Calculated properties

Ti2Pd2AlP (R3m) | r²SCANh | computed band-gap energy 1.12 eV
AlVN2H (P-6m2, No. 187) | PBEsol | volume 8.8 Å^3/atom
SiGe (P3m1), +1.6% biaxial strain in the (0001) plane, other dimensions held | PBEsol | lowest optical phonon frequency at Γ (imaginary shown as negative) 54.06 cm^-1
Sc2CoSiN4 (P-6m2, No. 187) | PBEsol | E_f -0.84 eV/atom
GeZnTe2 (R-3m, No. 166) | WC | density of electronic states g(E) within roughly 0.2 eV on either side of the Fermi level 0.311 states/eV per atom | avg. Fermi velocity vF 6.998 10⁵ m/s
KLiTa2O6 (R3, No. 146) | PBE0@PBE | computed direct gap Eg,dir 5.348 eV
Ta2O5 (I4/mmm, No. 139) | PBE | volume 19.2 Å^3/atom [observed: Ta2O5 (Pmmm): volume = 12.73 Å³/atom (diffraction)]
NaCl-type ZrAs | PBE | E_f -1.09 eV/atom